{"compound": "Ba3GeN", "space_group": "Pm-3m, No. 221", "method": "vdW-DF2", "remark": "without LO-TO splitting", "maximum zone-center phonon frequency (no LO-TO splitting) [cm⁻¹]": 109}
{"compound": "ScZrPd4Ga2", "space_group": "P-6m2, No. 187", "method": "MACE-MPA-0 (machine-learned potential)", "remark": "without LO-TO splitting", "maximum zone-center phonon frequency (no LO-TO splitting) [cm⁻¹]": 206}
{"compound": "SiBr2Cl", "space_group": "C2/m, No. 12", "system": "0.5 GPa", "method": "MACE-MPA-0+D3(BJ) (machine-learned potential)", "remark": "without LO-TO splitting", "maximum zone-center phonon frequency (no LO-TO splitting) [cm⁻¹]": 598}
{"compound": "ScSeCl", "space_group": "Pmmn, No. 59", "method": "HSE06+D3", "remark": "without LO-TO splitting", "maximum zone-center phonon frequency (no LO-TO splitting) [cm⁻¹]": 328}
{"compound": "NaCuS", "space_group": "P-6m2", "method": "DFT (PBEsol)", "remark": "without LO-TO splitting", "maximum zone-center phonon frequency (no LO-TO splitting) [cm⁻¹]": 283}
{"compound": "Cs2CdGeS4", "space_group": "I-4", "method": "DFT (PBEsol)", "remark": "without LO-TO splitting", "maximum zone-center phonon frequency (no LO-TO splitting) [cm⁻¹]": 370}
{"compound": "chalcopyrite zinc germanium dinitride", "method": "DFT (LDA)", "remark": "without LO-TO splitting", "maximum zone-center phonon frequency (no LO-TO splitting) [cm⁻¹]": 756, "expt.": "ZnGeN2 (Pna21): highest zone-centre phonon = 785.9 cm⁻¹ (single crystal, polarized micro-Raman)"}
{"compound": "CoB", "space_group": "Pnma", "system": "+3% shear strain between [001] and [010]", "method": "DFT (r2SCAN)", "remark": "without LO-TO splitting", "maximum zone-center phonon frequency (no LO-TO splitting) [cm⁻¹]": 744}